Calculated properties

When Pd2Si3 (space group No. 116) is calculated with r²SCAN, the density is 6.420 g/cm3, the mean distance to the closest neighbouring atom is 2.460 Å, the a is 5.767 Å, the lattice constant c is 9.242 Å and the first-shell ⟨d⟩ at the Pd site is 2.601 Å.

We ran MACE-MPA-0 (machine-learned potential) on B2Ni3Pt2 (space group No. 12) (under an applied pressure of 4.5 GPa) and found that its mean atomic volume is 11 A^3/atom.

When MnNa2Se4Si (space group No. 81) is calculated with PBEsol+U, the largest atomic spin magnetic moment is 4.508 μ_B.

We ran rev-vdW-DF2 on TeO2Cl2 (space group P4/mmm) and found that its reflectivity at 589 nm is 10.40 %, its index of refraction at 589 nm is 1.768, its imaginary refractive index (589 nm) is 0.481, its index of refraction at 193 nm is 2.086 and its imaginary refractive index (193 nm) is 0.551.

When Cl6LiNb (space group No. 148) is calculated with vdW-DF-cx (remark: without LO-TO splitting), the ω_max(Γ) is 364 cm-1.

When LaVO4 (space group I41/a) is calculated with evGW@r2SCAN, the theoretical direct band gap is 6.320 eV.

When β-SiZr (space group No. 63) (-3% uniaxial deformation along [001]) is calculated with WC, the electronic DOS in a window of about ±0.2 eV centered on the Fermi energy is 0.268 states/eV per atom and the avg. Fermi velocity vF is 4.982 10⁵ m/s.

Experimentally, BaAlBO3F2 (P63/m) at ambient pressure has a volume of 12.12 Å³/atom (diffraction). When BaAlBO3F2 (space group P63/m) (at 12 GPa) is calculated with HSE06, the mean atomic volume is 11 A^3/atom.